Within DFT (PBEsol), Cu$_3$PS$_4$ (I-42m, no. 121) is found to have a volume of 17 Å³/atom. In experiments on Cu3PS4 (Pmn21), the volume is 17.52 Å³/atom (diffraction).